Relaxed structures from a DFT study of Ag on Ta's site in LiTaO3 (R3c)

They can include metastable forms and reference structures, such as a clean host or a free molecule. Learned potentials proposed many of the starting structures, and made any amorphous part.

A periodic cell (AgLi16O48Ta15, charge +4), relaxed in HSE06 with forces of up to 0.16 eV/Å left:
80
Lattice="5.1374 -8.8982 0 -5.1374 -8.8982 0 -5.1374 -2.9661 -9.201" pbc="T T T"
Li -2.711 -16.367 -9.17
Li -7.6 -16.185 -9.114
Li -5.157 -11.875 -9.146
O -0.511 -12.473 -8.554
Ta -2.634 -10.205 -8.624
Ta -5.194 -6.315 -8.589
Ta -5.094 -14.824 -8.432
Ta -7.711 -10.399 -8.423
O -1.476 -11.94 -7.67
O -4.067 -16.129 -7.471
O -6.74 -15.083 -7.454
O -6.65 -11.682 -7.481
O -4.111 -10.627 -7.473
O -7.032 -8.862 -7.462
O -1.902 -8.892 -7.472
O -4.111 -7.329 -7.456
O -4.146 -19.483 -7.362
O -1.501 -15.042 -7.376
O -4.476 -13.323 -7.426
Li -5.115 -17.806 -6.982
Li -2.536 -13.481 -6.75
Li -5.119 -8.977 -6.809
Li -7.438 -13.357 -6.714
Ta -2.534 -16.345 -6.151
Ta -5.058 -11.845 -6.191
Ag 0.037 -11.826 -6.126
Ta -2.541 -7.427 -6.133
O -3.397 -3.202 -5.281
O -3.552 -17.649 -5.158
O -3.126 -14.779 -5.191
O -0.957 -13.179 -5.184
O -5.709 -10.336 -5.169
O -0.777 -10.338 -5.184
O -0.891 -7.641 -5.157
O -3.169 -5.888 -5.197
O -6.166 -13.086 -5.139
O -3.502 -12.086 -5.117
O -3.525 -8.73 -5.134
O -6.058 -7.65 -5.11
Li -7.653 -10.39 -4.949
Li -5.09 -14.761 -4.739
Li -5.112 -5.921 -4.596
Li -2.628 -10.429 -4.474
Ta -5.096 -8.886 -3.882
Ta 0.001 -8.871 -3.901
Ta -2.547 -13.368 -3.825
Ta -2.568 -4.462 -3.808
Li -5.124 -11.861 -3.046
O -1.528 -14.663 -2.888
O -4.221 -13.605 -2.911
O 0.929 -13.543 -2.883
O 0.968 -10.26 -2.887
O -1.588 -9.163 -2.889
O -1.57 -5.82 -2.896
O -1.983 -11.852 -2.796
O -4.12 -10.196 -2.812
O -4.503 -7.424 -2.776
O 0.711 -7.432 -2.846
O -1.918 -2.962 -2.802
O -1.521 -18.071 -2.736
Li -2.433 -16.344 -2.425
Li -0.081 -11.895 -2.23
Li -2.591 -7.486 -2.226
Ta 2.393 -10.357 -1.668
Ta -0.031 -6.052 -1.681
Ta 0.02 -14.774 -1.548
Ta -2.555 -10.397 -1.508
Li -5.048 -8.698 -1.096
O -1.046 -16.089 -0.622
O -0.61 -13.271 -0.568
O 1.591 -11.686 -0.555
O -3.146 -8.811 -0.615
O 1.941 -8.83 -0.609
O -0.982 -7.24 -0.58
O 1.599 -6.025 -0.552
O -0.765 -4.494 -0.605
O -0.926 -10.606 -0.541
O -3.528 -6.162 -0.523
O -3.63 -11.56 -0.351
O 4.115 -10.511 -0.205

A periodic cell (AgLi16O48Ta15, charge +4), relaxed in HSE06 with forces of up to 0.23 eV/Å left:
80
Lattice="5.1374 -8.8982 0 -5.1374 -8.8982 0 -5.1374 -2.9661 -9.201" pbc="T T T"
Li -2.697 -16.371 -9.154
Li -7.601 -16.178 -9.148
Li -5.142 -11.871 -9.141
O -0.504 -12.623 -8.679
Ta -2.586 -10.246 -8.611
Ta -5.19 -6.285 -8.579
Ta -5.073 -14.836 -8.455
Ta -7.699 -10.4 -8.416
O -1.422 -12.063 -7.735
O -4.047 -16.139 -7.498
O -6.729 -15.148 -7.491
O -6.676 -11.705 -7.45
O -4.085 -10.68 -7.481
O -4.107 -7.34 -7.473
O -4.146 -19.537 -7.395
O -1.5 -15.025 -7.378
O -4.5 -13.349 -7.412
O -1.883 -8.952 -7.423
O -7.042 -8.866 -7.435
Li -5.058 -17.828 -6.974
Li -7.32 -13.473 -6.793
Li -2.541 -13.501 -6.757
Li -5.129 -8.98 -6.832
Ag 0.026 -11.926 -6.254
Ta -5.07 -11.838 -6.182
Ta -2.559 -7.423 -6.156
Ta -2.545 -16.334 -6.131
O -3.17 -5.818 -5.272
O -3.593 -17.602 -5.156
O -3.158 -14.771 -5.187
O -0.996 -13.172 -5.161
O -6.193 -13.111 -5.157
O -5.719 -10.324 -5.188
O -0.917 -10.137 -5.172
O -3.544 -12.081 -5.085
O -3.544 -8.704 -5.139
O -6.065 -7.626 -5.105
O -0.924 -7.598 -5.128
O -3.537 -3.041 -5.08
Li -7.647 -10.263 -4.875
Li -5.049 -14.731 -4.738
Li 0.008 -14.764 -4.628
Li -2.685 -10.404 -4.444
Ta -2.507 -13.355 -3.853
Ta -5.106 -8.872 -3.884
Ta -0.056 -8.81 -3.852
Ta -2.5 -4.526 -3.785
Li -5.085 -11.858 -2.96
O 0.926 -10.289 -2.975
O -1.522 -14.653 -2.877
O -4.195 -13.599 -2.872
O 0.952 -13.58 -2.91
O -1.551 -5.852 -2.86
O -1.574 -18.083 -2.811
O -1.982 -11.812 -2.81
O -4.121 -10.167 -2.809
O -1.576 -9.074 -2.762
O -4.504 -7.434 -2.765
O 0.744 -7.399 -2.819
O -1.917 -2.984 -2.813
Li -2.415 -16.335 -2.414
Li -0.088 -11.927 -2.251
Li -2.591 -7.476 -2.152
Ta 2.358 -10.36 -1.72
Ta 0.029 -14.772 -1.558
Ta 0.034 -6.038 -1.642
Ta -2.538 -10.377 -1.498
Li -5.004 -8.686 -1.074
O -1.025 -16.115 -0.62
O -0.617 -13.28 -0.59
O 1.556 -11.702 -0.611
O 1.948 -8.857 -0.633
O -3.143 -8.799 -0.597
O -0.744 -4.488 -0.586
O -0.927 -10.599 -0.518
O -0.943 -7.222 -0.533
O -3.517 -6.161 -0.523
O 1.644 -6.047 -0.511
O -3.632 -11.535 -0.343
O -1.084 -1.705 -0.347

A periodic cell (AgLi16O48Ta15, charge +4, net moment 2 μB), relaxed in DD-RSH-CAM with forces of up to 0.12 eV/Å left:
80
Lattice="5.1374 -8.8982 0 -5.1374 -8.8982 0 -5.1374 -2.9661 -9.201" pbc="T T T"
Li -2.734 -16.369 -9.198
Li -7.609 -16.19 -9.116
Li -5.151 -11.9 -9.106
O -0.523 -12.601 -8.706
Ta -2.635 -10.226 -8.636
Ta -5.183 -6.275 -8.571
Ta -5.111 -14.842 -8.443
Ta -7.678 -10.405 -8.417
O -1.368 -12.058 -7.728
O -4.026 -16.083 -7.477
O -6.729 -15.12 -7.464
O -4.511 -13.322 -7.457
O -6.62 -11.66 -7.461
O -4.078 -10.666 -7.466
O -1.901 -8.936 -7.452
O -4.095 -7.317 -7.471
O -4.116 -19.53 -7.391
O -7.059 -8.85 -7.44
O -1.438 -14.986 -7.314
Li -5.082 -17.876 -6.941
Li -2.653 -13.512 -6.936
Li -5.123 -8.986 -6.818
Li -7.37 -13.362 -6.675
Ag 0.162 -11.98 -6.3
Ta -5.034 -11.866 -6.165
Ta -2.534 -16.335 -6.129
Ta -2.556 -7.451 -6.148
O -3.09 -14.731 -5.177
O -3.424 -12.113 -5.165
O -5.692 -10.367 -5.152
O -0.852 -10.143 -5.154
O -0.913 -7.644 -5.153
O -3.123 -5.904 -5.202
O -3.376 -3.215 -5.243
O -3.573 -17.57 -5.134
O -0.75 -13.264 -5.123
O -6.085 -13.134 -5.142
O -3.554 -8.713 -5.135
O -6.064 -7.672 -5.103
Li -7.721 -10.386 -4.991
Li -5.113 -14.783 -4.8
Li -2.633 -10.423 -4.499
Li -5.039 -6.06 -4.518
Ta -5.123 -8.912 -3.875
Ta -2.583 -4.42 -3.869
Ta -2.64 -13.363 -3.768
Ta -0.051 -8.801 -3.832
O -1.55 -14.61 -2.864
O 0.936 -13.586 -2.913
Li -5.184 -11.813 -2.89
O -1.964 -11.802 -2.862
O 0.923 -10.232 -2.928
O 0.708 -7.33 -2.851
O -1.561 -5.762 -2.869
O -1.546 -18.076 -2.754
O -4.221 -13.515 -2.822
O -4.116 -10.176 -2.806
O -1.581 -9.063 -2.762
O -4.543 -7.418 -2.794
O -1.959 -2.942 -2.824
Li -2.423 -16.321 -2.415
Li -0.1 -11.909 -2.227
Li -2.638 -7.447 -2.224
Ta 2.351 -10.352 -1.697
Ta -0.082 -6.031 -1.659
Ta 0.023 -14.774 -1.551
Ta -2.547 -10.364 -1.511
Li -5.015 -8.653 -1.037
O -1.052 -16.084 -0.636
O -0.609 -13.279 -0.574
O 1.537 -11.679 -0.602
O -3.131 -8.804 -0.59
O 1.938 -8.839 -0.62
O -0.759 -4.482 -0.55
O -0.949 -10.628 -0.534
O -0.973 -7.228 -0.55
O -3.537 -6.176 -0.527
O 1.585 -6.054 -0.523
O -3.652 -11.533 -0.372
O 4.01 -10.609 -0.289

A periodic cell (AgLi16O48Ta15, charge +3, net moment 1 μB), relaxed in DD-RSH-CAM with forces of up to 0.15 eV/Å left:
80
Lattice="5.1374 -8.8982 0 -5.1374 -8.8982 0 -5.1374 -2.9661 -9.201" pbc="T T T"
Li -2.715 -16.368 -9.175
Li -7.606 -16.194 -9.129
Li -5.166 -11.861 -9.144
O -0.522 -12.586 -8.656
Ta -2.625 -10.233 -8.626
Ta -5.195 -6.277 -8.583
Ta -5.098 -14.829 -8.431
Ta -7.689 -10.408 -8.424
O -1.418 -12.045 -7.728
O -4.062 -16.126 -7.48
O -6.732 -15.103 -7.455
O -6.608 -11.67 -7.477
O -4.075 -10.665 -7.464
O -1.912 -8.918 -7.46
O -4.106 -7.3 -7.465
O -4.09 -19.577 -7.369
O -1.497 -15.046 -7.376
O -4.481 -13.343 -7.422
O -7.06 -8.868 -7.435
Li -5.085 -17.899 -6.973
Li -2.511 -13.495 -6.76
Li -5.125 -8.986 -6.823
Li -7.407 -13.332 -6.668
Ag 0.091 -11.987 -6.238
Ta -5.043 -11.869 -6.172
Ta -2.563 -16.344 -6.132
Ta -2.551 -7.426 -6.141
O -3.142 -14.779 -5.186
O -5.699 -10.351 -5.165
O -0.887 -10.108 -5.198
O -3.148 -5.897 -5.201
O -3.419 -3.243 -5.208
O -3.583 -17.617 -5.145
O -0.956 -13.192 -5.132
O -6.104 -13.117 -5.136
O -3.487 -12.079 -5.111
O -3.557 -8.701 -5.138
O -6.083 -7.656 -5.104
O -0.924 -7.623 -5.125
Li -7.716 -10.408 -5.048
Li -5.072 -14.735 -4.701
Li -5.124 -5.906 -4.61
Li -2.652 -10.393 -4.475
Ta -2.48 -13.353 -3.864
Ta -5.123 -8.889 -3.881
Ta -2.585 -4.41 -3.855
Ta -0.045 -8.817 -3.846
Li -5.102 -11.872 -3.028
O -1.518 -14.644 -2.862
O -4.165 -13.591 -2.883
O 0.969 -13.588 -2.857
O 0.924 -10.253 -2.923
O -1.543 -5.769 -2.895
O -1.548 -18.061 -2.754
O -1.976 -11.815 -2.811
O -4.118 -10.171 -2.817
O -1.574 -9.096 -2.776
O -4.527 -7.443 -2.76
O 0.713 -7.376 -2.844
O -1.931 -2.94 -2.813
Li -2.437 -16.317 -2.418
Li -0.085 -11.919 -2.235
Li -2.593 -7.442 -2.198
Ta 2.365 -10.352 -1.7
Ta -0.032 -6.005 -1.7
Ta 0.024 -14.783 -1.544
Ta -2.546 -10.379 -1.51
Li -5.029 -8.693 -1.071
O -1.035 -16.098 -0.606
O -0.603 -13.285 -0.564
O 1.549 -11.672 -0.588
O -3.131 -8.809 -0.601
O 1.935 -8.841 -0.629
O -0.973 -7.202 -0.575
O -0.738 -4.48 -0.578
O -0.947 -10.621 -0.52
O -3.534 -6.174 -0.51
O 1.605 -6.062 -0.529
O -3.641 -11.533 -0.355
O 4.046 -10.577 -0.298

A periodic cell (AgLi16O48Ta15, charge +1, net moment 1 μB), relaxed in DD-RSH-CAM with forces of up to 0.16 eV/Å left:
80
Lattice="5.1374 -8.8982 0 -5.1374 -8.8982 0 -5.1374 -2.9661 -9.201" pbc="T T T"
Li -2.562 -7.415 -9.159
Ta -5.133 -14.849 -8.502
Ta -7.667 -10.372 -8.499
Ta -2.603 -10.434 -8.467
Ta -5.116 -5.89 -8.512
O -4.273 -19.368 -7.651
O -1.836 -11.828 -7.652
O -4.44 -4.328 -7.624
O -4.089 -16.062 -7.488
O -6.767 -15.071 -7.54
O -1.586 -15.016 -7.544
O -4.603 -13.283 -7.524
O -4.292 -10.594 -7.529
O -2.002 -8.871 -7.484
O -7.06 -8.828 -7.528
O -4.117 -7.175 -7.516
O -6.803 -11.671 -7.419
Li -7.67 -13.418 -7.112
Li -2.684 -13.392 -7.056
Li -5.125 -8.88 -6.894
Li -0.046 -8.905 -6.868
Ag 0.106 -11.729 -6.434
Ta -2.492 -16.304 -6.213
Ta -5.138 -11.841 -6.187
Ta -2.56 -7.418 -6.211
O -2.981 -14.672 -5.263
O -0.542 -10.221 -5.322
O -3.516 -17.509 -5.189
O -6.213 -13.108 -5.19
O -3.498 -12.102 -5.222
O -5.743 -10.322 -5.205
O -3.554 -8.683 -5.199
O -6.021 -7.644 -5.236
O -0.934 -7.584 -5.238
O -3.191 -5.813 -5.224
O -0.511 -13.029 -4.975
Li -2.454 -10.41 -4.702
Li -5.079 -14.911 -4.624
Li -5.053 -6.101 -4.539
Li -2.437 -19.021 -4.415
O 0.432 -12.426 -4.242
Ta -5.092 -8.916 -3.877
Ta 0.001 -8.894 -3.934
Ta -2.652 -13.334 -3.826
Ta -2.477 -4.61 -3.803
O -1.948 -11.799 -2.957
O 1.037 -10.144 -2.957
O -1.607 -9.13 -2.952
O 0.619 -7.321 -2.955
O -2.062 -2.916 -3.025
O -1.611 -18.033 -2.943
O -1.52 -14.572 -2.911
O -4.222 -13.548 -2.91
O -4.119 -10.197 -2.897
O -4.54 -7.378 -2.907
O -1.523 -5.836 -2.882
O 1.109 -13.718 -2.708
Li 0.003 -11.841 -2.336
Li -2.604 -7.499 -2.267
Li 2.567 -7.452 -2.292
Li -0.043 -2.921 -2.236
Ta -2.541 -10.383 -1.609
Ta 2.544 -10.365 -1.601
Ta -0.027 -14.873 -1.522
Ta 0.051 -5.977 -1.53
O -3.109 -8.832 -0.65
O 1.886 -8.827 -0.715
O -0.94 -1.733 -0.692
O -1.045 -16.176 -0.607
O -0.625 -13.333 -0.574
O -3.554 -11.662 -0.629
O 1.557 -11.659 -0.618
O -0.923 -10.625 -0.64
O -0.97 -7.244 -0.561
O -3.523 -6.188 -0.56
O 1.664 -6.122 -0.643
O -0.587 -4.403 -0.643
Li 0.028 -8.959 -0.031
Li -2.545 -4.439 -0.036
Li -0.014 -0.014 -0.028

A periodic cell (AgLi16O48Ta15), relaxed in DD-RSH-CAM with forces of up to 0.27 eV/Å left:
80
Lattice="5.1374 -8.8982 0 -5.1374 -8.8982 0 -5.1374 -2.9661 -9.201" pbc="T T T"
Li -5.12 -11.876 -9.178
Li -7.709 -7.437 -9.185
Li -2.565 -7.418 -9.181
Li 0.012 -11.881 -9.109
Ta -5.135 -14.84 -8.472
Ta -7.696 -10.395 -8.478
Ta -2.569 -10.386 -8.476
Ta -5.145 -5.947 -8.474
O -4.224 -19.494 -7.518
O -4.12 -16.124 -7.497
O -6.756 -15.073 -7.502
O -1.612 -15.065 -7.504
O -4.527 -13.312 -7.505
O -6.697 -11.671 -7.503
O -1.561 -11.721 -7.51
O -4.192 -10.624 -7.515
O -7.092 -8.859 -7.517
O -1.957 -8.87 -7.514
O -4.12 -7.23 -7.507
O -4.476 -4.4 -7.518
Li -5.134 -8.912 -6.875
Li -2.588 -4.422 -6.852
Li -2.511 -13.357 -6.84
Li -0.026 -8.951 -6.845
Ag 0.004 -11.876 -6.277
Ta -2.564 -16.331 -6.175
Ta -5.129 -11.876 -6.174
Ta -2.567 -7.431 -6.173
O -3.571 -17.613 -5.198
O -3.152 -14.786 -5.216
O -6.161 -13.152 -5.211
O -0.981 -13.192 -5.227
O -3.514 -12.1 -5.198
O -0.652 -10.352 -5.242
O -5.739 -10.343 -5.214
O -3.579 -8.715 -5.208
O -6.077 -7.657 -5.207
O -0.941 -7.677 -5.213
O -3.171 -5.903 -5.204
O -3.496 -3.162 -5.227
Li -7.711 -10.384 -4.619
Li -2.556 -10.408 -4.621
Li -5.12 -5.933 -4.623
Li 0.004 -5.942 -4.586
Ta -2.542 -13.334 -3.884
Ta -5.135 -8.91 -3.872
Ta 0.011 -8.942 -3.882
Ta -2.604 -4.449 -3.886
O -1.623 -18.037 -2.908
O -1.549 -14.641 -2.914
O -4.173 -13.591 -2.91
O 0.943 -13.584 -2.899
O -1.948 -11.828 -2.899
O -4.121 -10.198 -2.903
O 1.015 -10.202 -2.894
O -1.618 -9.146 -2.92
O -4.521 -7.379 -2.91
O 0.604 -7.389 -2.914
O -1.556 -5.727 -2.907
O -1.958 -2.928 -2.922
Li 0.003 -11.877 -2.284
Li -2.566 -7.431 -2.299
Li 2.571 -7.426 -2.297
Li 0 -2.977 -2.3
Ta -0.006 -14.847 -1.572
Ta -2.563 -10.387 -1.572
Ta 2.583 -10.405 -1.572
Ta 0.002 -5.942 -1.593
O -1.02 -16.131 -0.611
O -0.608 -13.312 -0.61
O -3.569 -11.667 -0.59
O 1.564 -11.685 -0.604
O -0.939 -10.615 -0.602
O -3.165 -8.851 -0.618
O 1.973 -8.874 -0.599
O -1.018 -7.22 -0.603
O -3.525 -6.171 -0.59
O 1.622 -6.186 -0.602
O -0.59 -4.408 -0.609
O -0.935 -1.729 -0.609

A periodic cell (AgLi16O48Ta15, charge -2, net moment 2 μB), relaxed in DD-RSH-CAM with forces of up to 0.12 eV/Å left:
80
Lattice="5.1374 -8.8982 0 -5.1374 -8.8982 0 -5.1374 -2.9661 -9.201" pbc="T T T"
Li -2.582 -7.442 -9.198
Li 0.02 -11.869 -9.005
Ta -5.138 -14.833 -8.478
Ta -7.703 -10.368 -8.48
Ta -2.58 -10.39 -8.479
Ta -5.126 -5.94 -8.477
O -4.189 -19.411 -7.601
O -1.646 -11.718 -7.592
O -4.435 -4.46 -7.602
O -4.127 -16.121 -7.51
O -6.761 -15.055 -7.513
O -1.618 -15.062 -7.509
O -4.521 -13.306 -7.516
O -6.692 -11.664 -7.507
O -4.217 -10.599 -7.52
O -1.96 -8.856 -7.515
O -7.069 -8.838 -7.525
O -4.122 -7.25 -7.518
Li -5.135 -8.897 -6.909
Li -2.463 -13.332 -6.82
Li -0.038 -9.005 -6.826
Li -2.629 -4.374 -6.832
Ta -2.582 -16.314 -6.178
Ta -5.13 -11.881 -6.179
Ag 0.003 -11.865 -6.227
Ta -2.557 -7.408 -6.178
O -3.567 -17.614 -5.211
O -3.213 -14.814 -5.21
O -1.071 -13.294 -5.17
O -6.107 -13.173 -5.206
O -3.51 -12.08 -5.21
O -5.74 -10.341 -5.211
O -0.698 -10.218 -5.174
O -3.577 -8.701 -5.208
O -6.085 -7.647 -5.209
O -0.948 -7.602 -5.204
O -3.19 -5.896 -5.215
O -3.361 -3.178 -5.169
Li -2.555 -10.396 -4.629
Li 2.557 -10.387 -4.618
Li -5.124 -5.92 -4.638
Li 0.006 -5.932 -4.52
Ta -2.507 -13.344 -3.901
Ta -0.025 -8.953 -3.9
Ta -5.139 -8.901 -3.889
Ta -2.602 -4.4 -3.901
O -1.623 -18.026 -2.918
O -1.579 -14.654 -2.86
O -4.196 -13.582 -2.935
O 0.934 -13.568 -2.911
O -1.943 -11.815 -2.912
O -4.123 -10.185 -2.914
O 1.013 -10.203 -2.907
O -1.625 -9.103 -2.864
O -4.527 -7.372 -2.921
O 0.615 -7.368 -2.935
O -1.551 -5.741 -2.93
O -1.93 -2.932 -2.868
Li 0.004 -11.865 -2.3
Li -2.538 -7.38 -2.263
Li 2.527 -7.411 -2.279
Li 0.022 -3.007 -2.259
Ta -0.004 -14.844 -1.579
Ta -2.572 -10.376 -1.578
Ta 2.582 -10.384 -1.577
Ta 0.004 -5.932 -1.635
O 1.937 -8.845 -0.651
O -1.003 -16.116 -0.604
O -0.601 -13.304 -0.609
O -3.577 -11.699 -0.649
O 1.559 -11.668 -0.604
O -0.946 -10.612 -0.603
O -3.179 -8.864 -0.608
O -1.015 -7.222 -0.64
O 1.622 -6.165 -0.634
O -3.49 -6.147 -0.648
O -0.606 -4.405 -0.641
O -0.949 -1.709 -0.604
Li -0.009 -8.871 -0.009
Li -2.534 -4.453 -0.006

A periodic cell (AgLi16O48Ta15, charge -3, net moment 1 μB), relaxed in DD-RSH-CAM with forces of up to 0.16 eV/Å left:
80
Lattice="5.1374 -8.8982 0 -5.1374 -8.8982 0 -5.1374 -2.9661 -9.201" pbc="T T T"
Li 0.024 -11.9 -8.949
Ta -5.14 -14.834 -8.476
Ta -7.71 -10.37 -8.476
Ta -2.568 -10.397 -8.468
Ta -5.107 -5.968 -8.504
O -4.327 -4.536 -7.748
O -4.176 -19.401 -7.604
O -1.647 -11.731 -7.605
O -4.13 -16.127 -7.514
O -6.762 -15.052 -7.519
O -1.613 -15.07 -7.507
O -4.514 -13.311 -7.515
O -6.681 -11.666 -7.506
O -4.21 -10.6 -7.514
O -1.95 -8.855 -7.512
O -7.064 -8.842 -7.521
O -4.115 -7.286 -7.53
Li -5.132 -8.9 -6.92
Li -2.426 -13.34 -6.818
Li -0.042 -9.029 -6.803
Li -2.65 -4.356 -6.831
Ta -2.589 -16.304 -6.183
Ta -5.126 -11.889 -6.177
Ag 0.003 -11.885 -6.192
Ta -2.545 -7.398 -6.171
O -3.572 -17.612 -5.215
O -3.23 -14.822 -5.209
O -6.09 -13.179 -5.203
O -3.506 -12.077 -5.21
O -5.738 -10.344 -5.21
O -3.581 -8.685 -5.202
O -6.092 -7.648 -5.203
O -0.95 -7.507 -5.188
O -3.212 -5.889 -5.226
O -3.329 -3.192 -5.158
O -1.09 -13.352 -5.149
O -0.815 -10.047 -5.144
Li -2.587 -10.374 -4.609
Li 2.54 -10.387 -4.625
Li -5.128 -5.927 -4.631
Li 0.017 -5.911 -4.492
Ta -2.494 -13.342 -3.904
Ta -5.143 -8.896 -3.895
Ta -0.054 -8.944 -3.908
Ta -2.606 -4.396 -3.904
O -1.625 -18.022 -2.919
O -4.202 -13.579 -2.944
O 0.927 -13.566 -2.907
O -1.922 -11.799 -2.93
O -4.119 -10.178 -2.926
O 1.008 -10.208 -2.918
O -4.53 -7.37 -2.921
O 0.628 -7.333 -2.934
O -1.555 -5.749 -2.932
O -1.927 -2.935 -2.86
O -1.589 -14.655 -2.831
O -1.621 -9.07 -2.799
Li 0.006 -11.859 -2.309
Li 2.508 -7.404 -2.257
Li 0.026 -3.023 -2.261
Li -2.532 -7.368 -2.242
Ta -0.005 -14.846 -1.575
Ta -2.574 -10.375 -1.58
Ta 2.576 -10.385 -1.584
Ta 0.01 -5.941 -1.65
O -3.571 -11.751 -0.721
O 1.931 -8.844 -0.655
O -3.484 -6.145 -0.655
O -0.62 -4.414 -0.668
O -0.992 -16.123 -0.595
O -0.602 -13.309 -0.603
O 1.552 -11.669 -0.607
O -0.95 -10.619 -0.595
O -3.183 -8.874 -0.599
O -1.011 -7.223 -0.639
O 1.627 -6.172 -0.633
O -0.961 -1.718 -0.616
Li -0.014 -8.861 -0.014
Li -2.52 -4.452 -0.008
Li 2.549 -4.494 -0.004

A periodic cell (AgLi16O48Ta15, charge -4), relaxed in DD-RSH-CAM with forces of up to 0.16 eV/Å left:
80
Lattice="5.1374 -8.8982 0 -5.1374 -8.8982 0 -5.1374 -2.9661 -9.201" pbc="T T T"
Li 0 -11.862 -8.792
Ta -5.138 -14.833 -8.478
Ta -7.708 -10.358 -8.481
Ta -2.587 -10.394 -8.478
Ta -5.113 -5.941 -8.481
O -4.187 -19.331 -7.703
O -1.709 -11.757 -7.705
O -4.369 -4.503 -7.702
O -4.13 -16.13 -7.525
O -6.764 -15.051 -7.526
O -1.632 -15.079 -7.511
O -4.512 -13.303 -7.533
O -6.674 -11.669 -7.505
O -4.23 -10.587 -7.524
O -7.053 -8.834 -7.528
O -1.962 -8.839 -7.515
O -4.123 -7.269 -7.523
Li -5.137 -8.898 -6.937
Li -2.351 -13.309 -6.812
Li -0.069 -9.098 -6.811
Li -2.707 -4.286 -6.802
Ta -2.609 -16.296 -6.178
Ta -5.128 -11.914 -6.18
Ta -2.532 -7.389 -6.175
Ag 0 -11.865 -5.989
O -3.582 -17.639 -5.233
O -3.308 -14.872 -5.186
O -1.177 -13.539 -5.161
O -6.014 -13.224 -5.184
O -3.482 -12.08 -5.23
O -5.712 -10.351 -5.208
O -0.857 -10.014 -5.155
O -3.582 -8.673 -5.203
O -6.106 -7.666 -5.203
O -0.949 -7.499 -5.182
O -3.203 -5.871 -5.236
O -3.102 -3.151 -5.158
Li -7.695 -10.352 -4.626
Li -2.597 -10.388 -4.618
Li -5.108 -5.951 -4.625
Li 0.003 -5.932 -4.466
Ta -2.5 -13.361 -3.91
Ta -0.042 -8.951 -3.911
Ta -5.139 -8.9 -3.905
Ta -2.588 -4.382 -3.906
O -1.623 -18.043 -2.933
O -4.228 -13.581 -2.944
O 0.908 -13.552 -2.946
O -1.917 -11.803 -2.944
O -4.107 -10.181 -2.933
O 1.015 -10.235 -2.941
O -4.537 -7.361 -2.939
O 0.633 -7.346 -2.94
O -1.538 -5.774 -2.94
O -1.61 -14.655 -2.79
O -1.611 -9.072 -2.792
O -1.904 -2.963 -2.794
Li 0.002 -11.866 -2.332
Li -2.512 -7.353 -2.238
Li 2.49 -7.397 -2.234
Li 0.032 -3.038 -2.238
Ta 0.001 -5.933 -1.658
Ta -0.003 -14.846 -1.581
Ta -2.572 -10.37 -1.581
Ta 2.581 -10.382 -1.578
O -3.581 -11.74 -0.707
O 1.902 -8.821 -0.71
O -1.005 -7.234 -0.654
O 1.631 -6.157 -0.653
O -3.45 -6.128 -0.708
O -0.617 -4.411 -0.653
O -0.995 -16.103 -0.604
O -0.592 -13.298 -0.611
O 1.549 -11.663 -0.604
O -0.945 -10.625 -0.603
O -3.169 -8.878 -0.605
O -0.966 -1.712 -0.601
Li -0.023 -8.85 -0.02
Li 2.543 -4.498 -0.018
Li -2.507 -4.45 -0.012

A periodic cell (AgLi16O48Ta15, charge +4), relaxed in DD-RSH-CAM with forces of up to 0.15 eV/Å left:
80
Lattice="5.1374 -8.8982 0 -5.1374 -8.8982 0 -5.1374 -2.9661 -9.201" pbc="T T T"
Li -2.718 -16.371 -9.179
Li -5.17 -11.877 -9.152
Li -7.592 -16.187 -9.118
O -0.53 -12.486 -8.567
Ta -2.63 -10.229 -8.626
Ta -5.189 -6.303 -8.589
Ta -5.091 -14.826 -8.438
Ta -7.718 -10.399 -8.421
O -1.472 -11.947 -7.696
O -4.057 -16.116 -7.471
O -6.645 -11.665 -7.477
O -4.097 -10.644 -7.47
O -7.051 -8.867 -7.455
O -1.926 -8.904 -7.473
O -4.109 -7.303 -7.461
O -4.14 -19.493 -7.365
O -6.721 -15.106 -7.45
O -1.486 -15.058 -7.373
O -4.504 -13.328 -7.417
Li -5.116 -17.811 -7.007
Li -2.528 -13.484 -6.763
Li -5.122 -8.978 -6.816
Li -7.403 -13.364 -6.707
Ta -2.534 -16.342 -6.151
Ta -5.056 -11.841 -6.19
Ag 0.034 -11.824 -6.123
Ta -2.547 -7.43 -6.141
O -3.416 -3.188 -5.268
O -3.108 -14.774 -5.194
O -0.952 -13.159 -5.175
O -5.7 -10.339 -5.165
O -0.772 -10.337 -5.209
O -0.905 -7.677 -5.157
O -3.142 -5.884 -5.197
O -3.562 -17.631 -5.15
O -6.178 -13.071 -5.14
O -3.514 -12.094 -5.11
O -3.538 -8.709 -5.132
O -6.073 -7.665 -5.103
Li -7.657 -10.379 -4.972
Li -5.085 -14.756 -4.759
Li -5.112 -5.916 -4.608
Li -2.641 -10.428 -4.473
Ta -5.1 -8.89 -3.879
Ta 0.016 -8.851 -3.873
Ta -2.555 -13.363 -3.823
Ta -2.557 -4.472 -3.799
Li -5.125 -11.86 -3.047
O -1.52 -14.644 -2.89
O -4.207 -13.614 -2.903
O 0.945 -13.566 -2.881
O 0.976 -10.249 -2.887
O -1.572 -9.182 -2.89
O -1.56 -5.8 -2.888
O -1.999 -11.853 -2.795
O -4.116 -10.185 -2.815
O -4.519 -7.434 -2.766
O 0.697 -7.425 -2.844
O -1.932 -2.965 -2.803
O -1.513 -18.08 -2.727
Li -2.42 -16.337 -2.43
Li -0.085 -11.901 -2.24
Li -2.595 -7.49 -2.228
Ta 2.397 -10.352 -1.665
Ta -0.028 -6.043 -1.662
Ta 0.021 -14.774 -1.551
Ta -2.558 -10.396 -1.512
Li -5.043 -8.687 -1.076
O -1.057 -16.076 -0.625
O -0.593 -13.278 -0.566
O 1.586 -11.671 -0.555
O -3.125 -8.808 -0.62
O 1.941 -8.833 -0.618
O -0.981 -7.222 -0.581
O -0.747 -4.493 -0.594
O -0.94 -10.622 -0.537
O -3.54 -6.171 -0.518
O 1.589 -6.048 -0.543
O -3.64 -11.548 -0.354
O 4.097 -10.521 -0.193
